Calculated properties

formula & symmetry & case & method & remark & result & expt. \\
\hline
monoclinic ordered Mg$_{0.25}$Zn$_{0.75}$O & Cm & +4.5% biaxial strain parallel to (001) & PW91 & - & theoretical smallest direct gap 1.110 eV & Mg0.25Zn0.75O (alloy, wurtzite, P63mc): band gap 3.8 eV (film, 300 K, optical absorption) \\
Si8C3Ge5 & Cm & - & DFT-PBEsol & - & volume 16.8 Å³/atom & - \\
Na2NiSi2O6 & Fdd2 & - & PBE+U & - & volume 13.2 Å³/atom & - \\
Pd$_5$CoCl$_2$ & - & freestanding sheet & DFT-PBE & - & net magnetic moment 0.57 μB/atom & - \\
cubic SnTaRu$_2$ & Fm$\bar{3}$m & lattice fixed to that of Ru$_2$FeSn & DFT-r2SCAN & - & density of states within about 0.2 eV of the Fermi level 1.003 states/eV per atom; mean Fermi velocity 2.441 10⁵ m/s; elastic constant C11 269.2 GPa; elastic constant C12 371.6 GPa; elastic constant C44 118.0 GPa & - \\
SrAl2Si2 & P-3m1 & -1% uniaxial strain along [0001] & DFT-PBEsol & - & volume 22.0 Å³/atom & - \\
olivine-type SnMg$_2$S$_4$ & - & -1.2% uniaxial deformation along [010] & DFT-PBE & - & longest distance from Sn to its first shell of neighbours 2.432 Å; mean transverse strain 0.305 % & - \\
Pb3P2As4Cl4 & P3m1 & at 4 GPa & rev-vdW-DF2 & doubtful & density of states within about 0.4 eV of the Fermi level 0.193 states/eV per atom & - \\
blue gold (In$_2$Au) & - & - & revPBE+D3(BJ) & - & volume 23.4 Å³/atom & volume 22.91 Å³/atom (diffraction) \\
tetragonal NbAlPb$_2$O$_6$ & P4/mmm & +2.4% biaxial strain parallel to (110) & DFT (LDA) & - & theoretical band gap 0.93 eV & - \\
wurtzite AlSb & P6$_3$mc & - & DFT-PBEsol & doubtful & static dielectric constant 13.0 & AlSb (F-43m): static permittivity 11 (300 K) \\
tetragonal Al$_4$Ti$_3$Nb & P4/mmm & - & DFT-PBEsol & - & density of states within about 0.2 eV of the Fermi level 0.710 states/eV per atom & - \\
trigonal Mo$_3$Ti$_2$HfN$_6$ & P3m1 & -0.8% biaxial strain parallel to (0001) & PET-OMAD-S (machine-learned potential) & - & volume 9.9 Å³/atom & - \\
Ti2Te3 & P-31c & - & DFT-PBEsol & - & formation energy -0.76 eV/atom & - \\
monoclinic ordered Zr$_{0.25}$Ti$_{0.75}$Si & Pm & - & DFT-r2SCAN & - & volume 15.5 Å³/atom & - \\
tetragonal Tl$_2$HgTe$_4$ & I$\bar{4}$ & - & PET-OMAD-S (machine-learned potential) & - & volume 34.8 Å³/atom & - \\
WTe$_2$ & - & freestanding sheet, ε$_{biax}$ = +1% in plane & DFT-PBEsol & without LO-TO splitting & highest zone-center phonon frequency 247 cm-1 & - \\
TiC & P63mc & - & RPBE & - & volume 12.2 Å³/atom & TiC (Fm-3m): volume 10.13 Å³/atom (diffraction) \\
RbVBr3 & P63/mmc & - & DFT-r2SCAN & - & net magnetic moment 0.60 μB/atom & - \\
monoclinic SiAl$_5$ & C2/m & lattice fixed to that of GaAl$_5$ & DFT-PBEsol & doubtful & density of states within about 0.2 eV of the Fermi level 0.443 states/eV per atom & - \\
LiH & Fm-3m & +1% uniaxial strain along [111] & DFT (LDA) & without LO-TO splitting & highest zone-center phonon frequency 648 cm-1 & unstrained LiH (Fm-3m): highest zone-centre phonon 592 cm⁻¹ (zone-centre TO phonon) \\
tetragonal ZrO$_2$ & P4$_2$/nmc & - & DFT-r2SCAN & - & volume 11.3 Å³/atom & volume 11.16 Å³/atom (diffraction) \\
FeAuGa2 & P4/mmm & - & SevenNet-l3i5 (machine-learned potential) & - & lowest optical phonon at the zone centre (negative if imaginary) -46.40 cm⁻¹ & - \\
cubic Hg$_3$Sb$_2$P$_4$ & P$\bar{4}$3m & - & MACE-MPA-0 (machine-learned potential) & without LO-TO splitting & highest zone-center phonon frequency 203 cm-1 & - \\